KNa(NO$_{3}$)$_{2}$ (R$\bar{3}$, no. 148) by r²SCAN+rVV10 → formation enthalpy -1.1 eV atom⁻¹
sodium bismuth disulfide (I4$_{1}$/amd, no. 141) by PBE → calculated lowest direct bandgap 1.00 eV; vs experiment: NaBiS2 (alloy, Fm-3m): band gap 1.4 eV (nanostructure, optical absorption)
K$_{5}$CuSb$_{2}$ (R$\bar{3}$m, no. 166) by r²SCAN+rVV10 → bulk modulus 18 GPa
K$_{3}$In$_{7}$Cl$_{10}$ (P1, no. 1) by r²SCAN+rVV10 → calculated density 3.32 g/cm³, atomisation energy per atom 3.05 eV atom⁻¹
Tl$_{3}$TaO$_{4}$ (P2$_{1}$, no. 4) by HSE06 → average volume per atom 24 Å³/atom
CeIr6B5 (P-6) by r2SCAN → calculated density 15.31 g/cm³, atomisation energy per atom 6.74 eV atom⁻¹, total DOS at the Fermi energy 0.388 per eV per atom
TlFeBr$_{3}$ (Imma, no. 74) by r²SCAN+U+rVV10 → largest atom-resolved magnetic moment 3.59 μB, magnetization 0.00 T, energy advantage of parallel spin alignment over the best alternative arrangement -60 meV per magnetic atom
Na$_{2}$SnSe$_{3}$ (Cc, no. 9) by DD-r²SCANH with spin-orbit coupling → calculated bandgap energy 2.6 eV
Sr$_{2}$InRuO$_{6}$ (P4$_{2}$/n, no. 86) by r2SCAN → calculated density 6.21 g/cm³, decomposition energy ΔE$_{d}$ (compound minus competing phases) -14 meV/atom, atomisation energy per atom 5.15 eV atom⁻¹
LiAuHfTe3 (P21/m) by r2SCAN → magnetic moment 0.0 Bohr magnetons per atom
Bi$_{2}$Ge$_{7}$Te$_{10}$ (Cm, no. 8) by r²SCAN+rVV10 → magnetic moment 0.0 Bohr magnetons per atom
AgIrF$_{7}$ (C2/m, no. 12) by r2SCAN (remark: the magnetic order is undecided) → largest atom-resolved magnetic moment 0.87 μB, magnetization 0.14 T, energy advantage of parallel spin alignment over the best alternative arrangement 0.0 meV per magnetic atom
Eu4Bi2O (I4/mmm) by r²SCAN+rVV10 → average volume per atom 29 Å³/atom
Zr$_{3}$Pd$_{2}$CuGa$_{3}$ (P$\bar{6}$2m, no. 189) by r2SCAN → magnetic moment 0.0 Bohr magnetons per atom
V$_{2}$MoO$_{8}$ (P1, no. 1) by r²SCAN+rVV10 → calculated density 3.14 g/cm³, decomposition energy ΔE$_{d}$ (compound minus competing phases) 94 meV/atom, atomisation energy per atom 5.77 eV atom⁻¹
La$_{5}$Bi$_{3}$ (P6$_{3}$/mcm, no. 193) by r2SCAN → magnetic moment 0.2 Bohr magnetons per atom
Zr$_{2}$Br$_{3}$Cl (Pm, no. 6), gap: HSE06, wavelength: 589, thickness: 500 by r²SCAN+rVV10 → calculated Kane parameter E$_{p}$ for the transition across the lowest direct bandgap 0.01 eV
EuRhSb (Pnma, no. 62) by r2SCAN → average volume per atom 23 Å³/atom
thulium trihydroxide (P6$_{3}$/m, no. 176) by optB86b-vdW (remark: 4f moments left out) → magnetic moment 0.0 Bohr magnetons per atom
BaLu$_{2}$ZnO$_{5}$ (Pnma, no. 62), compare: mixture by RPBE → V$_{RPBE}$ 14.10 Å³/atom, ΔE$_{f}$ (RPBE) -2.640 eV atom⁻¹
Sr2ZnN2 (I4/mmm) by r2SCAN → magnetic moment 0.0 Bohr magnetons per atom
iodine(I) bromide (Cmcm, no. 63) by optB86b-vdW → average volume per atom 36 Å³/atom
Ni$_{3}$Pd$_{3}$Te$_{4}$ (Cm, no. 8) by r2SCAN → formation enthalpy -0.2 eV atom⁻¹
Mg$_{2}$BC$_{2}$N$_{2}$(CN) (P3m1, no. 156) by r²SCAN+rVV10 → magnetic moment 0.0 Bohr magnetons per atom